First-principles data

| Crystal | Symmetry | Case | Functional | Computed electronic band gap [eV] | experiment |
|---|---|---|---|---|---|
| Ag1 Ca1 Cd1 In1 | #216 | - | LDA (VWN) | 0.00 | - |
| Ba1 Mg1 Se2 | #63 | on the lattice of BaMgS2 | HSE | 2.54 | - |
| Be1 Cu2 | #139 | on the lattice of BeAu2 | LAK | 0.00 | - |
| NOF | P212121 | - | GW (G0W0 from LDA) | 5.54 | - |
| Ag1 H1 S1 | #39 | -0.75% biaxial strain in the (100) plane | GW (G0W0 from PBEsol) | 3.13 | - |
| Ti2Li | I4/mmm | - | r²SCAN | 0.00 | - |
| V2Pd | P4/nmm | at 2 GPa | HSE12s | 0.00 | - |
| CaMg2N2 | P-3m1 | - | M06 | 4.01 | band gap = 3.2 eV (trigonal P-3m1, powder, 300 K, diffuse reflectance) |